At the DFT-LDA level, C5H5N3S (space group No. 2) (remark: doubtful: it includes the strain energy of another functional's geometry) shows an energy of formation of -0.09 eV per atom. At the GGA-PBEsol level, Mo2CoB2 (space group No. 71) shows an energy of formation of -0.56 eV per atom. According to GGA-PBEsol, LaMnO3 (space group No. 148) (remark: not the ground state) has an energy of formation of -2.70 eV per atom. As measured, LaMnO3 (Pnma) has a formation enthalpy of -1425 kJ/mol (298.15 K, experimental standard enthalpy). At the r2SCAN meta-GGA level, CaLaGaSi (space group Amm2) shows an energy of formation of -0.70 eV per atom. At the AM05 level, TaTiCo3Al3 (space group No. 25) (remark: doubtful: it includes the strain energy of another functional's geometry) shows an energy of formation of -0.27 eV per atom. According to revTPSS, V6PdPt (space group Pm-3) has an energy of formation of -0.28 eV per atom. At the MACE-MPA-0 (machine-learned potential) level, NiSiS (space group No. 29) shows an energy of formation of -0.33 eV per atom. According to DFT-LDA, MoCu4 (space group No. 87) (remark: doubtful: it includes the strain energy of another functional's geometry) has an energy of formation of 0.33 eV per atom.